According to PET-OMat-S (machine-learned potential), ScVAlAs [Pm] has an E_f of -0.38 eV/atom.
According to LDA, WMoN2 [Pmm2] (-1% biaxial strain in the (010) plane) has a V/N of 9.7 A^3/atom.
At the GFN1-xTB (tight binding) level, Si2SnGe [P31m, #157] shows a V/N of 24.8 A^3/atom.
According to LDA, NbMoCo6 [P-6m2, #187] (remark: doubtful) has a V/N of 11.0 A^3/atom.
According to HSE06@PBE, cubic perovskite BaSnO3 (relaxed from orthorhombic Amm2) has a calculated smallest valence-to-conduction band gap at the same k-point of 2.947 eV. When it is measured, the smallest direct gap is 3.57 eV (cubic perovskite, single crystal, 300 K, STEM-EELS).
At the r²SCAN level, Si2CO6 [C222, #21] shows an average electron effective mass of 0.54 mₑ.
At the PBEsol level, Na2MnNiO4 [I-4m2] shows a cell parameter a of 4.287 Å, a lattice constant c of 8.521 Å, a volumetric mass density of 4.742 g/cm³, a ⟨d_NN⟩ of 1.935 Å, a shortest Ni–X distance (X in the first shell) of 1.869 Å and a maximum first-shell Ni–neighbour separation r_max of 1.869 Å.
At the MACE-MPA-0 (machine-learned potential) level, CrTiCN [Cm] (+3% biaxial strain in the (001) plane) shows a V/N of 9.1 A^3/atom.